Calculations on Cs₂KSrF₆ (No. 225) with r2SCAN yield a total magnetic moment per atom of 0.1 Bohr magnetons per atom.

With r2SCAN, we obtain for GdPd₃Si₂ (No. 74) a total magnetic moment per atom of 0.0 Bohr magnetons per atom.

Calculations on ordered Sr₀.₅Ca₀.₅Br₂ (No. 10) with optB86b-vdW yield a total magnetic moment per atom of 0.0 Bohr magnetons per atom.

Calculations on cubic perovskite RbMnF₃ with spin-polarised G0W0 from HSE06 (with PBE+U's spin-orbit coupling added) yield an energy separation between spin-up and spin-down conduction band minima from one-shot GW on HSE06 with spin-orbit interaction of 0.00 eV, a SOC-corrected G₀W₀ bandgap (HSE06 starting point) of 7.83 eV and an energy of the lowest unoccupied d state above the CBM (G0W0 on HSE06, with SOC) of 2.60 eV.

Calculations on Sr₂InMoO₆ (No. 14) with r2SCAN+U yield a crystallographic density D_x of 6.02 g/cm3 and a formation energy ΔE_cp relative to the most competing phases of 5 meV/atom.

With r2SCAN, we obtain for LiErS₂ (No. 166) a crystallographic density D_x of 4.97 g/cm3 and a formation energy ΔE_cp relative to the most competing phases of -66 meV/atom.

With GW (G0W0 from r2SCAN), we obtain for BiHgO2I (P21/m) (start: r²SCAN) a computed band gap of 2.7 eV.

Calculations on half-Heusler LuPtSb with HSE06 yield a computed smallest direct gap of 0.53 eV.

With PBE, we obtain for GdSiB (No. 187) a crystallographic density D_x of 7.03 g/cm3, a formation energy ΔE_cp relative to the most competing phases of 31 meV/atom, an atomization energy per atom of 5.48 eV per atom and a DOS(E_F) of 0.27 per eV per atom.

With r2SCAN, we obtain for Li3TaS4 (P42/nmc) a crystallographic density D_x of 3.14 g/cm3, a formation energy ΔE_cp relative to the most competing phases of 97 meV/atom and an atomization energy per atom of 4.35 eV per atom.

Measurements on KMnF3 (Pm-3m) find a density of 3.42 g/cm³ (perovskite). Calculations on cubic KMnF₃ with r2SCAN yield a crystallographic density D_x of 3.42 g/cm3, a formation energy ΔE_cp relative to the most competing phases of -30 meV/atom and an atomization energy per atom of 4.34 eV per atom.

With HSE06, we obtain for TlRhSnBr₆ (No. 143) a computed band gap of 2.2 eV.

With r2SCAN, we obtain for ThNiP (Immm) a total magnetic moment per atom of 0.0 Bohr magnetons per atom.

With r2SCAN, we obtain for LiCdTl (No. 107) an enthalpy of formation of -0.1 eV per atom.

Calculations on Li₁₃Sb₃Te₂ (No. 139) with PBEsol yield a crystallographic density D_x of 3.47 g/cm3.

Calculations on Na₃WBr₆ (No. 148) with r2SCAN+rVV10 yield an atomic volume of 28 Å^3/atom.

Calculations on BaPa₂O₆ (No. 166) with r2SCAN yield an enthalpy of formation of -3.7 eV per atom.

With r2SCAN, we obtain for Tl₂HgF₆ (No. 65) an enthalpy of formation of -1.8 eV per atom.

Calculations on PbZrF₈ (No. 2) with r2SCAN+rVV10 yield a computed band gap of 3.2 eV.

With r2SCAN+rVV10, we obtain for UAsN (No. 129) an atomic volume of 18 Å^3/atom.

With PBE, we obtain for Sc₂H (No. 156) an enthalpy of formation of -0.3 eV per atom.

When Rb2CuVS4 (Fddd) is measured, the volume is 26.55 Å³/atom (293 K, diffraction). Calculations on Rb₂CuVS₄ (No. 22) with r2SCAN+rVV10 yield an atomic volume of 26 Å^3/atom.

With r2SCAN, we obtain for TiRuSi (No. 189) a total magnetic moment per atom of 0.0 Bohr magnetons per atom.

Calculations on LaTa₈N (No. 107) with r2SCAN yield a total magnetic moment per atom of 0.0 Bohr magnetons per atom.